Calculated properties

monoclinic K2Li4LaAcAs4 (C2/m) was studied in PBEsol, where its cell volume per atom equals 24.6 Å3/atom.

TaIr2Ga (P4/mmm) was studied in PET-OMat-S (machine-learned potential), where its cell volume per atom equals 15.2 Å3/atom.

Within TM, rhombohedral Sr2AgAs (R-3m) is found to have a cell volume per atom of 33.0 Å3/atom.

tetragonal BaRu2C2 (I4/mmm) was studied in PBEsol, where its cell volume per atom equals 16.0 Å3/atom.

monoclinic Nb3SeTe8 (C2/m) was studied in r2SCAN+D3(BJ), where its cell volume per atom equals 27.8 Å3/atom.

Within PET-OMat-S (machine-learned potential), tetragonal La2BiO2 (I4/mmm) is found to have a cell volume per atom of 23.9 Å3/atom.

Within MS-PBEl, La2Sc2Sn2N (I4/mmm) is found to have a cell volume per atom of 24.6 Å3/atom.

Within HSE06, InSb (Cmcm) is found to have a cell volume per atom of 28.0 Å3/atom. In the lab, InSb (F-43m) shows a volume of 33.98 Å³/atom (diffraction).

Sn2O3 (R-3) (-1.2% biaxial strain in the (0001) plane) was studied in LDA (remark: doubtful: it relaxed to a cell whose proportions differ from the given one's by over 8%), where its cell volume per atom equals 16.0 Å3/atom.

Ba2Te2SeS3 (Fmm2) was studied in PET-OMAD-S (machine-learned potential), where its cell volume per atom equals 28.1 Å3/atom.

Within PBE0, tetragonal BaMg2H6 (P4/mmm) is found to have a cell volume per atom of 13.7 Å3/atom.

Within MS1, CsF2 (I4/mmm) is found to have a cell volume per atom of 22.7 Å3/atom.